{"formula": "TiSnS4", "sg": "No. 156", "case": "-2.25% uniaxial strain along [11-20]", "xc": "PBE+D3(BJ)", "volume [Å³ per atom]": 20.4}
{"formula": "MgCdS2", "sg": "No. 160", "case": "+1% biaxial strain in the (0001) plane", "xc": "PET-OMat-S (machine-learned potential)", "volume [Å³ per atom]": 24.9}
{"formula": "WMoS4", "sg": "No. 11", "xc": "PBE+D3(BJ)", "volume [Å³ per atom]": 17.6}
{"formula": "InAl3N4", "sg": "No. 8", "case": "+1% uniaxial strain along [001]", "xc": "PET-OMAD-S (machine-learned potential)", "volume [Å³ per atom]": 11.7}
{"formula": "CaPbTi2O6", "sg": "No. 25", "case": "-2.25% uniaxial strain along [010]", "xc": "CHGNet 0.3.0 (machine-learned potential)", "volume [Å³ per atom]": 13.6}
{"formula": "Na2ZnCrF7", "sg": "No. 74", "xc": "PBE+U", "volume [Å³ per atom]": 13.3}
{"formula": "wurtzite SiGe", "sg": "P63mc", "xc": "vdW-DF", "volume [Å³ per atom]": 23.2}
{"formula": "Li2SrSnS4", "sg": "I-42m", "xc": "PBE+D3(BJ)", "volume [Å³ per atom]": 21.9, "expt.": "volume = 21.94 Å³/atom (296 K, diffraction)"}
{"formula": "Au4InBi", "sg": "No. 146", "case": "-3% biaxial strain in the (0001) plane", "xc": "PET-OMat-S+D3(BJ) (machine-learned potential)", "volume [Å³ per atom]": 19.9}
{"formula": "InGa2AlSb2As2", "sg": "No. 8", "xc": "GGA-PBE", "volume [Å³ per atom]": 28.3}
{"formula": "Sc2TaVO8", "sg": "No. 82", "case": "+3% biaxial strain in the (001) plane", "xc": "r²SCAN", "volume [Å³ per atom]": 11.1}
{"formula": "brucite-type H2CoO2", "case": "-0.5% biaxial strain in the (0001) plane", "xc": "rev-vdW-DF2", "volume [Å³ per atom]": 7.7}
{"formula": "YAl3InN5", "sg": "No. 44", "xc": "r²SCAN", "volume [Å³ per atom]": 10.5}
{"formula": "TiSi", "sg": "Cmmm", "case": "-1.6% uniaxial strain along [001]", "xc": "LDA", "volume [Å³ per atom]": 13.8}
{"formula": "La2O3", "sg": "P6/mmm", "case": "-2% biaxial strain in the (0001) plane", "xc": "GGA-PBE", "volume [Å³ per atom]": 22.6, "expt.": "unstrained La2O3 (Ia-3): volume = 18.62 Å³/atom (diffraction)"}
{"formula": "tetragonal BaTiO3", "xc": "rigid-ion Morse (force field)", "remark": "doubtful", "volume [Å³ per atom]": 12.8, "expt.": "volume = 12.86 Å³/atom (diffraction)"}
{"formula": "TaGe2", "sg": "No. 139", "case": "at 9 GPa", "xc": "GGA-PBE", "volume [Å³ per atom]": 16.9, "expt.": "TaGe2 (P6222) at ambient pressure: volume = 15.79 Å³/atom (diffraction)"}
{"formula": "InB7N8", "sg": "No. 8", "xc": "PBE+D3(BJ)", "volume [Å³ per atom]": 11.3}
{"formula": "VMoSi", "sg": "No. 189", "case": "at 3 GPa", "xc": "GGA-PBEsol", "volume [Å³ per atom]": 13.7}
{"formula": "SnSiO4", "sg": "No. 7", "xc": "PET-MAD-S 1.6 (machine-learned potential)", "volume [Å³ per atom]": 17.3}
{"formula": "CuO", "sg": "No. 136", "xc": "GGA-PBEsol", "volume [Å³ per atom]": 11.7, "expt.": "CuO (C2/c): volume = 10.13 Å³/atom (diffraction)"}
{"formula": "SrAl2HfO6", "sg": "No. 44", "xc": "GGA-PBEsol", "volume [Å³ per atom]": 10.3}
{"formula": "Fe2CoMo3O12", "sg": "No. 35", "xc": "PBE+U", "volume [Å³ per atom]": 11.2}
{"formula": "LiCaSn", "sg": "No. 187", "xc": "GGA-PBEsol", "volume [Å³ per atom]": 24.2}